Calculated properties

BaPbFe4O8 in Imm2 by PBE+U -> largest atomic spin magnetic moment 4.120 μB
MgCoF4 in Cmmm by vdW-DF-cx -> largest atomic spin magnetic moment 2.671 μB
LiNiO₄V in Cmcm by AM05 -> largest atomic spin magnetic moment 1.510 μB
MnO2 in Pa-3, spins alternating (001) planes by GGA-PBEsol -> largest atomic spin magnetic moment 2.490 μB, total energy relative to the ferromagnetically initialized calculation -177.0 meV per Mn atom [lab value: MnO2 (rutile, P42/mnm): ordered moment 2.34 μB (for Mn, neutron scattering)]
MnO₆SnTi₂ in R3, +2% biaxial strain in the (0001) plane, other dimensions held by GGA-PBEsol -> largest atomic spin magnetic moment 4.308 μB, E_strained − E_unstrained 9.637 meV per atom, mean in-plane normal stress in the tension-positive convention 7.004 GPa
CrLuO₃ in R3̄c by r²SCAN -> largest atomic spin magnetic moment 2.714 μB [lab value: CrLuO3 (Pnma): ordered moment 2.51 μB (for Cr, 4.2 K)]
HfO₈TiV₂ in C222, on the lattice of HfTiZr2O8 by GGA-PBEsol -> largest atomic spin magnetic moment 0.868 μB
CrN₂Ta in P4/mmm by HSE -> largest atomic spin magnetic moment 2.939 μB
BaLaO₆RuSr in R3, -3% biaxial strain in the (0001) plane by HSE06@PBE -> largest atomic spin magnetic moment 2.002 μB
YRu2VO7 in C2/c by PBE+U -> largest atomic spin magnetic moment 1.940 μB
B₂FeY in Pnma by GGA-PBE -> largest atomic spin magnetic moment 1.110 μB
AlBi₂FeO₆ in R3, +2% biaxial strain in the (0001) plane by GGA-PBEsol (remark: not the ground state) -> largest atomic spin magnetic moment 3.945 μB, mean in-plane normal stress in the tension-positive convention 6.521 GPa
Fe₂O₈P₂Sr in R3̄ by PBE+U -> largest atomic spin magnetic moment 3.770 μB
calcite-type CMnO₃, -0.5% biaxial strain in the (10-10) plane by GGA-PBE -> largest atomic spin magnetic moment 4.390 μB, E_strained − E_unstrained 0.332 meV per atom, mean in-plane normal stress in the tension-positive convention -0.779 GPa [lab value: unstrained CMnO3 (calcite, R-3c): ordered moment 5 μB (for Mn)]
CrH₃K in Pm3̄m by LDA (VWN) -> largest atomic spin magnetic moment 3.576 μB
MnNbO₆Pb₂ in P2₁/m by PBE+U -> largest atomic spin magnetic moment 3.890 μB
Co₃S₂Sn₂ in R3̄m, +4.5% biaxial strain in the (10-10) plane by GGA-PBE -> largest atomic spin magnetic moment 0.440 μB, E_strained − E_unstrained 30.04 meV per atom, mean in-plane normal stress in the tension-positive convention 6.278 GPa [lab value: unstrained Co3S2Sn2 (rhombohedral shandite, R-3m): ordered moment 0.3 μB (for Co, earlier transport measurements as cited)]
F₆NaNiSn in P321 by r²SCAN -> largest atomic spin magnetic moment 1.700 μB
Mn4Pb2O9F2 in C2/m by r²SCAN -> largest atomic spin magnetic moment 2.920 μB
O3-CrKO₂ by GGA-PBEsol (remark: not the ground state) -> largest atomic spin magnetic moment 2.833 μB
LiMn₂NaO₄ in P2, -3% uniaxial strain along [001] by r²SCAN -> largest atomic spin magnetic moment 3.561 μB
CaNdO₆TaZn in F4̄3m by LAK -> largest atomic spin magnetic moment 2.949 μB
Cu2CoSnSe4 in Fmm2, at 1.5 GPa by HSEsol -> largest atomic spin magnetic moment 2.364 μB
LiMnPO4 in Fdd2 by mBJ (remark: not the ground state) -> largest atomic spin magnetic moment 4.657 μB [lab value: LiMnPO4 (Pnma): ordered moment 4.29 μB (for Mn)]